Crystal & Symmetry & Case & measured & Functional & Remark & Result \\
\hline
tetrataenite (NiFe) & - & sheared by +3.6% between the [001] and [100] axes & unstrained NiFe (alloy, Fm-3m): ordered moment = 2.6 μB (for Fe, neutron diffuse scattering) & r2SCAN+SOC & - & density of states within about 0.2 eV of the Fermi level 0.636 states/eV per atom; largest spin moment on one atom 2.922 μB; largest orbital moment on one atom, in size 0.043 μB \\
Cu3Sn & I4/mmm & - & Cu3Sn (Cmcm): volume = 14.29 Å³/atom (293 K, diffraction) & SG4 & - & volume 13.8 Å³ per atom \\
Al2 Cu1 Zr1 & P4/mmm & - & - & DFT-HSE06 & doubtful: it includes the strain energy of another functional's geometry & energy of formation -0.46 eV per atom \\
Ag2 Pb1 Se4 Zn1 & I4̄ & - & - & r2SCAN+rVV10 & - & computed band gap 0.00 eV \\
Co1 Ir1 Nb1 Ru1 & Pmmm & (001) plane strained biaxially by -1.6% & - & DFT-r2SCAN & - & lattice constant a 3.703 Å; lattice constant b 3.732 Å; lattice constant c 3.912 Å; density 13.67 g/cm³; mean distance to the nearest neighbour 2.629 Å; shortest distance from Nb to its first shell of neighbours 2.629 Å \\
ordered In₀.₈Ga₀.₂As & Imm2 & - & - & SG4 & - & energy of formation -0.16 eV per atom \\
Lu1 Nb1 Se4 & P2/c & - & - & DFT-HSE06 & - & computed band gap 0.83 eV \\
CuPt-type In₀.₅Al₀.₅P & - & P = 3 GPa & In0.5Al0.5P (alloy, F-43m): smallest direct gap = 2.61 eV (film, 6e+17 carriers per cm³, p-type cladding layer in laser structure, photoreflectance) & DFT-r2SCAN & - & computed smallest direct gap 2.326 eV \\
Cs1 I6 La1 Li1 Na1 & R3 & - & - & PET-OMAD-S (machine-learned potential) & - & energy of formation -1.47 eV per atom \\
TiO & P-62m & - & - & DFT-HSE06 & - & density of states within about 0.2 eV of the Fermi level 0.060 states/eV per atom \\
Al3 Co1 & P6₃/mmc & - & Al3 Co1 (phase not stated): formation enthalpy = -36.4 kcal/mol (298 K) & MS-B86bl & - & energy of formation -0.38 eV per atom \\
MnPt5 & Cmmm & - & - & DFT-HSE06 & - & net moment 0.99 μB per atom \\
TaRh2 & Cmcm & -1.2% biaxial strain in the (010) plane & - & DFT-r2SCAN & - & lowest optical phonon at the zone centre (negative if imaginary) 91.80 cm⁻¹ \\
In1 N1 Zr2 & R3̄m & - & - & OFR2 & - & energy of formation -1.21 eV per atom \\
C6 Si5 V1 & P3m1 & - & - & DFT-HSE06 & - & energy of formation -0.19 eV per atom \\
CaNiCuSi & P63mc & - & - & DFT-PBEsol & - & resistivity at 300 K 8.9 μΩ cm \\
Hg3 Pt1 Sn8 & Pm3̄m & - & - & DFT-PBEsol & - & energy of formation -0.04 eV per atom \\
Li2Ta2SeS3 & P3m1 & - & - & DFT-r2SCAN & without LO-TO splitting & top optical phonon 452 cm⁻¹ \\
Al1 As1 Ga1 In2 Sb3 & P1 & - & - & DFT-PBEsol & - & bulk modulus 50 GPa \\
MoAgZn2 & P4/mmm & - & - & WC & - & volume 14.7 Å³ per atom \\
Hg3 S2 Te2 Zn1 & Pmm2 & (001) plane strained biaxially by +2.4%, remaining dimensions unchanged & - & Stillinger-Weber (force field) & without LO-TO splitting & top optical phonon 389 cm⁻¹ \\
Sc6 Se3 Si2 Te1 & C2 & - & - & PET-MAD-S 1.6 (machine-learned potential) & - & shear modulus (Hill average) 49.59 GPa; Young's modulus (Hill average) 120.0 GPa; highest zone-centre vibration of the computed cell 352.8 cm⁻¹; energy of mixing from Sc3SiSe2 and Sc3SiTe2 in the Immm structure 10.82 meV/atom; Poisson's ratio (Hill average) 0.210; longitudinal speed of sound in a polycrystal 5.514 km/s \\
L11 PtPd & - & - & - & DFT-HSE06 & - & volume 15.0 Å³ per atom \\
Heusler FeCo₂Ge & - & -0.8% axial strain in the [111] direction & unstrained FeCo2Ge (full-Heusler, Fm-3m): saturation moment per atom = 1.385 μB & AM05+SOC & - & net moment 1.36 μB per atom \\
Ga2Si2O7 & C2/m & - & - & PET-OMAD-S (machine-learned potential) & - & shear modulus (Hill average) 61.41 GPa; Young's modulus (Hill average) 165.4 GPa; highest zone-centre vibration of the computed cell 1198 cm⁻¹; Poisson's ratio (Hill average) 0.347; longitudinal speed of sound in a polycrystal 7.670 km/s; transverse speed of sound in a polycrystal 3.712 km/s \\
beta-gallia & C2/m & (001) plane strained biaxially by +1% & unstrained Ga2O3 (β, C2/m): electronic permittivity = 3.6, refractive index = 1.95 (at 800 nm, approximate, anisotropy very small) & DFT-r2SCAN & - & lowest optical phonon at the zone centre (negative if imaginary) 111.3 cm⁻¹; mean electronic relative permittivity 3.794; long-wavelength refractive index (mean over directions) 1.948 \\
In3Al2PAs4 & R3m & - & - & DFT-r2SCAN & - & lattice constant a 4.166 Å; lattice constant c 51.16 Å; density 4.724 g/cm³; mean distance to the nearest neighbour 2.519 Å \\
Hf1 S1 Se1 & P3̄m1 & - & - & DFT-HSE06 & - & computed smallest direct gap 2.409 eV \\
As4 Cd1 In2 Sn1 & I4̄2m & - & - & DFT-r2SCAN & - & energy of formation -0.30 eV per atom \\
τ-MnAl & P4/mmm & -2.4% biaxial strain in the (110) plane, other dimensions held & - & HSE03 & - & computed band gap 0.00 eV \\
SrNi2As2 & I4/mmm & - & - & SCAN & - & density of states within about 0.2 eV of the Fermi level 0.609 states/eV per atom \\
ordered In₀.₈Al₀.₂N & I4̄m2 & - & - & DFT-r2SCAN & without LO-TO splitting & top optical phonon 661 cm⁻¹ \\